Simulation summary

According to r2SCAN meta-GGA, BaTi₁₀Tc₈Ge₂ in P4/mmm, No. 123 has a density of 7.11 g/cm³, an energy above competing phases of 22 meV/atom, a cohesive energy of 5.65 eV/atom and a states at Fermi level of 0.77 per eV per atom. According to r2SCAN meta-GGA, ZrPdSb in Pnma, No. 62 has a shear modulus of 35 GPa and a Young's modulus of 97 GPa. At the r2SCAN meta-GGA level, Sc₇WN₉ in P312, No. 149 shows a net magnetic moment of 0.00 μB/atom. At the HSE06 hybrid DFT level, Ag4Hg4V3O12(AsO4) in Cmc21 shows a theoretical band gap of 2.73 eV. At the DFT-LDA level, Ni₅AlP in P4/mmm, No. 123 shows a shear modulus of 109 GPa and a Young's modulus of 282 GPa. According to r2SCAN meta-GGA, the (001) surface of Li₂Ca₂ZnGeAs₄ in C2/m, No. 12 has a surface energy of 0.55 J/m2. At the r2SCAN meta-GGA level, PdAlF₅ in C2/c, No. 15 shows a density of 4.44 g/cm³, an energy above competing phases of 47 meV/atom and a cohesive energy of 4.50 eV/atom. According to r2SCAN+rVV10, Rb₂MgSnSe₂S₂ in P4̄2₁m, No. 113 has a density of 3.97 g/cm³, an energy above competing phases of 27 meV/atom and a cohesive energy of 3.51 eV/atom. According to r2SCAN meta-GGA, A15 Nb3Ge in Pm-3n has an energy of the cheapest swap of two unlike atoms of 0.58 eV. At the r2SCAN meta-GGA level, V₂W₄O₁₇ in P1, No. 1 shows a bulk modulus of 55 GPa. At the HSE06 hybrid DFT level, ThRu2Si2 in I4/mmm shows a theoretical band gap of 0.00 eV. According to r2SCAN meta-GGA, the (100) surface of Lu2Zn4HfO4S5 in C222 (remark: may be polar) has a surface energy of 2.08 J/m2. At the vdW-DF-cx level, SnSeS in R3m, No. 160 shows a net magnetic moment of 0.00 μB/atom. According to r2SCAN+rVV10, SrCaGe in Pnma has a volume of 30.1 Å³/atom. In experiments on it, the volume is 30.77 Å³/atom (diffraction). According to r2SCAN meta-GGA, the (001) surface of SrCaBiTaO₆ in P2₁, No. 4 has a surface energy of 0.96 J/m2. At the DFT (PBEsol) level, Y₃BiO₃ in C2/m, No. 12 shows a density of 6.76 g/cm³ and an energy above competing phases of 18 meV/atom. According to r2SCAN meta-GGA, the (101̄7) surface of V₅B₁₂ in R3̄m, No. 166 has a work function of 4.49 eV. According to r2SCAN meta-GGA, the (201̄) surface of Hf₂Zr₆C₅O₄ in C2/m, No. 12 has a work function of 3.04 eV. At the r2SCAN meta-GGA level, ZnAl₂GeAs₄ in P4̄2m, No. 111 shows a density of 4.49 g/cm³, an energy above competing phases of 24 meV/atom and a cohesive energy of 3.41 eV/atom. According to r2SCAN+U, CuIn₁₁W₁₂O₄₈ in C2/m, No. 12 (remark: the magnetic order is undecided) has a net magnetic moment of 0.14 μB/atom. At the r2SCAN meta-GGA level, KNb₁₂C₆O₆ in P3̄1m, No. 162 shows a volume of 14.3 Å³/atom. According to r2SCAN meta-GGA, PrB₄ (praseodymium tetraboride) in P4/mbm, No. 127 has a density of 5.57 g/cm³, an energy above competing phases of -57 meV/atom and a states at Fermi level of 0.09 per eV per atom. Measurements on it find a density of 5.66 g/cm³ (X-ray lattice parameters). According to r2SCAN meta-GGA, La₃ScO₆ in R3̄, No. 148 has a formation energy of -3.71 eV/atom. According to r2SCAN meta-GGA, the (101) surface of TaMo5HTe8 in P-1 has a work function of 5.11 eV.